Be2Pd2Ni in I4/mmm, tetragonal by DFT (PBE) => spin polarisation of the current, negative for the minority spin 0.0 %
Pt5AlP in P4/mmm by DFT (PBEsol) => resistivity at 300 K of a square wire 8 nm wide 46.8 μΩ cm
TlCsI2 in P4/mmm, tetragonal by G0W0@r2SCAN (with r2SCAN's spin-orbit coupling added) => theoretical least direct gap by G0W0 with spin-orbit coupling 4.25 eV, theoretical excess of the least direct gap over the band gap by G0W0 with spin-orbit coupling 0.37 eV
Ga2Te11N2H4 in P1, triclinic by r2SCAN+rVV10 => density 5.42 g/cm³, energy above competing phases 1 meV/atom, cohesive energy 2.99 eV/atom
PdK2Cl4 in P4/mmm, tetragonal by r2SCAN+rVV10 => formation energy -1.66 eV per atom [experiment: formation enthalpy = -1082 kJ/mol (298 K)]
NaAsSe2 in Cc, monoclinic by DD-RSH-CAM with spin-orbit coupling => theoretical band gap 2.06 eV [experiment: NaAsSe2 (gamma, monoclinic Pc): band gap = 1.87 eV (powder, 300 K, diffuse reflectance)]
Li3B4 in R-3m by r2SCAN+rVV10 => density 1.65 g/cm³, energy above competing phases 143 meV/atom, cohesive energy 4.39 eV/atom, states at Fermi level 0.20 per eV per atom
Tl2Ge2Se5 in C2/c, monoclinic by HSE06 hybrid DFT => theoretical least direct gap 2.24 eV
Zr5Ti3Ge4O24 in C2 by r2SCAN meta-GGA => density 5.64 g/cm³, energy above competing phases 58 meV/atom, cohesive energy 6.46 eV/atom
GaCsSBr2 in Pna21, orthorhombic by DFT (PBEsol) => net magnetic moment 0.00 μB per atom
AuNaTe in Cmme, orthorhombic by r2SCAN+rVV10 => density 6.47 g/cm³, energy above competing phases 48 meV/atom, cohesive energy 3.02 eV/atom
MnGeP2 in I-42d by r2SCAN meta-GGA => largest atomic moment 3.91 μB, magnetisation 0.00 T, lead of parallel spins over the best other order -198 meV per magnetic atom
RbHSe in R3m, rhombohedral by r2SCAN meta-GGA => electronic permittivity by r2SCAN 2.94
Fe2NbB4 in Immm, orthorhombic by r2SCAN meta-GGA => root-mean-square Fermi velocity 3.20 10⁵ m/s
CaFe2Si2 in I4/mmm by DFT (PBEsol) => volume 14.8 Å³ per atom
NaB2F7 in P21, monoclinic by r2SCAN+rVV10 => net magnetic moment 0.00 μB per atom
RbAsTe2 in R-3m by HSE06 hybrid DFT => theoretical least direct gap 1.51 eV
Fe2Sr2LiN3 in C2/c, monoclinic by r2SCAN meta-GGA => density 4.56 g/cm³, energy above competing phases -63 meV/atom, cohesive energy 4.31 eV/atom
NbTiNdO6 in P21/c, monoclinic by DD-r2SCANH (remark: 4f levels left out) => excess of the least direct gap over the band gap by DD-r2SCANH 0.01 eV
TiK2Si4O11 in I4, tetragonal by at 0 K, r2SCAN => largest clamped Pockels coefficient r 5.28 pm/V, clamped n³r in the best direction 23.5 pm/V, largest clamped n³r over the permittivity along the field 3.96 pm/V
PbMg2P2 in P-3m1, trigonal by r2SCAN+rVV10 => density 4.69 g/cm³, energy above competing phases 41 meV/atom, cohesive energy 3.29 eV/atom
Ti2AlC MAX phase in P63/mmc by r2SCAN meta-GGA => formation energy -0.79 eV per atom
NaH in Fm-3m by HSE06 hybrid DFT => theoretical band gap 4.85 eV
CuAgTl2I4 in I-42m, tetragonal by r2SCAN, of the electrons alone => birefringence 0.071, refractive index 2.536
CuTiSiP in P4/nmm, tetragonal by a learned potential, on a structure that the potential relaxed and DFT didn't => volume by a learned potential, on a structure that it relaxed and DFT didn't 13.56 Å³ per atom, formation energy by a learned potential, on a structure that it relaxed and DFT didn't -0.570 eV per atom, energy above rivals by a learned potential, on a structure that it relaxed and DFT didn't 60 meV per atom
Be2MgCl6 in C2/m, monoclinic by HSE06 hybrid DFT => theoretical band gap 7.26 eV
InBaAsO in Cmc21, orthorhombic, gap: own, wavelength: 589, thickness: 500 by r2SCAN with independent particles and r2SCAN's gap, at long wavelengths => long-wave refractive index by independent particles 2.68, long-wave birefringence by independent particles 0.531
pyrite-type CuTe2 by r2SCAN meta-GGA => volume 24.4 Å³ per atom
CsHI2Cl2 in C2/m, monoclinic by DD-r2SCANH with spin-orbit coupling => excess of the least direct gap over the band gap by DD-r2SCANH 0.22 eV
CdCa2Li6O6 in R-3, rhombohedral by HSE06 hybrid DFT => theoretical least direct gap 5.16 eV
ZrCl4 in C2/m, monoclinic by r2SCAN+D4 => volume 26.4 Å³ per atom [experiment: ZrCl4 (P2/c): volume = 27.82 Å³/atom (diffraction)]
Sr2RhGe in P4/nmm by r2SCAN meta-GGA => density 4.47 g/cm³, cohesive energy 3.79 eV/atom, states at Fermi level 0.76 per eV per atom